Simulation summary

MgGe2SnTe5 in P3m1
functional: rev-vdW-DF2
V/N: 28.5 Å³ per atom

Ta2O5 in I4/mmm, external pressure of 7.5 GPa
functional: PET-OMat-S (machine-learned potential)
V/N: 18.3 Å³ per atom
experimental value: Ta2O5 (Pmmm) at ambient pressure: volume = 12.73 Å³/atom (diffraction)

SiC in P63mc, ε_biax = +0.8% in the (0001) plane
functional: DFT (PBE)
V/N: 10.6 Å³ per atom
experimental value: unstrained SiC (R3m): volume = 10.34 Å³/atom (diffraction)

Pt2Fe in I4/mmm
functional: DFT (r2SCAN)
V/N: 14.4 Å³ per atom

fcc Cu
functional: CHGNet 0.3.0 (machine-learned potential)
V/N: 11.8 Å³ per atom
experimental value: volume = 11.81 Å³/atom (diffraction)

MoSi2C3 in P3m1, ε_biax = +0.5% in the (0001) plane
functional: PET-OMat-S (machine-learned potential)
V/N: 11.3 Å³ per atom

Cu4Ga4S3Se5 in P3m1
functional: PBE+D3(BJ)
V/N: 21.0 Å³ per atom

PdPtFe in P3m1
functional: DFT (PBE)
remark: not the ground state
V/N: 14.5 Å³ per atom

zinc-blende GaAs in F-43m
functional: MACE-MPA-0+D3(BJ) (machine-learned potential)
V/N: 22.8 Å³ per atom
experimental value: volume = 22.59 Å³/atom (diffraction)

monoclinic NbAlO4, +1% axial strain in the [100] direction
functional: PET-OMat-S+D3(BJ) (machine-learned potential)
V/N: 12.1 Å³ per atom

FeMn in Pm-3m
functional: DFT (LDA)
V/N: 10.3 Å³ per atom

PtSnS3Se in P3m1, ε_biax = -2.4% in the (0001) plane
functional: PBE+D3(BJ)
V/N: 20.7 Å³ per atom

SnGeSc2Sb2S8 in C222, ε_biax = +1.5% in the (001) plane
functional: DFT (PBEsol)
V/N: 22.5 Å³ per atom

AlInAsSb in P3m1
functional: PBE+D3
V/N: 29.0 Å³ per atom

MoZrHf2N4 in P3m1
functional: PET-OMAD-S (machine-learned potential)
V/N: 11.4 Å³ per atom

face-centered cubic Ir
functional: CHGNet 0.3.0 (machine-learned potential)
V/N: 14.6 Å³ per atom
experimental value: volume = 14.15 Å³/atom (diffraction)